r2SCAN run on orthorhombic La2Ru [No. 62], (110) surface plane finished: surface energy = 0.80 J/m²
r2SCAN+U run on NaMg4V3O12 [I-42d] finished: formation energy = -2.73 eV/atom
r2SCAN run on Rh2HfIn [I4/mmm], (100) surface finished: surface energy = 1.89 J/m²
HSE06+D3 run on trigonal F6Hg3O2Sn [No. 164] finished: calculated Eg^dir = 3.45 eV, calculated band gap with SOC = 3.30 eV, density ρ = 6.75 g/cm3, decomposition energy ΔEd (compound minus competing phases) = -73 meV/atom
r2SCAN run on cubic Ir4LaLu [No. 216] finished: atomic volume = 18.2 Å^3/atom
r2SCAN+rVV10 run on marcasite-type ruthenium diantimonide finished: atomic volume = 21.3 Å^3/atom; vs observed: volume = 21.05 Å³/atom (diffraction)
r2SCAN run on Ti11RhB24 [R-3m], (12-32) surface finished: surface energy = 3.11 J/m²
vdW-DF3-opt2 run on Ta2NbTe6 [P-31m], (0001) surface finished: E_vac − EF = 4.75 eV
B3LYP run on triclinic Cu8S12Si3Ti [No. 1] finished: formation energy = -0.68 eV/atom
r2SCAN run on orthorhombic HfN5Sc4 [No. 71], Co(i) finished: binding energy of a single interstitial Co atom = -6.24 eV, lattice volume expansion due to a single cobalt interstitial = 15.2 Å^3, M_tot(host cell + one Co atom) − M_tot(host cell) = 0.00 μB
HSEsol run on orthorhombic Ag8Ge4Hg3MnO16 [No. 44] finished: net magnetization = 0.16 Bohr magnetons per atom
r2SCAN run on orthorhombic FeRh4Si2 [No. 62], (011) surface plane finished: E_vac − EF = 4.76 eV
r2SCAN run on triclinic Ir17La27Zn [No. 1] (remark: the magnetic order is undecided) finished: net magnetization = 0.04 Bohr magnetons per atom
r2SCAN run on orthorhombic BaCo2NdO5 [No. 47] finished: density ρ = 6.77 g/cm3, decomposition energy ΔEd (compound minus competing phases) = 14 meV/atom, density of states at the Fermi level = 0.16 per eV per atom
DD-r2SCANH with spin-orbit coupling run on monoclinic NaO8Ta3 [No. 11] finished: calculated E_gap = 6.99 eV
HSE06 run on monoclinic CdMg2Te3 [No. 9] finished: calculated Eg^dir = 2.65 eV
r2SCAN run on triclinic Cu8Li3 [No. 2], (-211) surface plane finished: E_vac − EF = 4.18 eV
r2SCAN run on tetragonal B2GaIr5Sc2 [No. 127], (211) surface plane finished: surface energy = 2.33 J/m²
r2SCAN+rVV10 run on monoclinic AsHgSbSn3 [No. 11] finished: net magnetization = 0.00 Bohr magnetons per atom
r2SCAN run on orthorhombic Pd2SiY [No. 62], (211) surface plane finished: E_vac − EF = 3.97 eV
r2SCAN run on orthorhombic Al5Fe6Ga [No. 65], (132) surface plane (remark: on (132), next to Al and Fe) finished: activation barrier Ea for dissociative adsorption of N2(g) calculated with the r2SCAN functional = 1.49 eV, Ea(N2* dissociation, r2SCAN) = 1.77 eV, TS energy for N2 bond scission calculated with the r2SCAN meta-GGA = 1.491 eV, EFS(N2 dissociation, adjacent fragments, r²SCAN) = -0.01 eV
r2SCAN run on monoclinic Au8NbS16Sc7 [No. 12] finished: formation energy = -1.30 eV/atom
r2SCAN run on pyrope (Al2Mg3O12Si3) finished: net magnetization = 0.00 Bohr magnetons per atom
PBEsol run on hexagonal Cd6Sn3Sr2 [No. 189] finished: density ρ = 6.89 g/cm3, decomposition energy ΔEd (compound minus competing phases) = 14 meV/atom, density of states at the Fermi level = 0.28 per eV per atom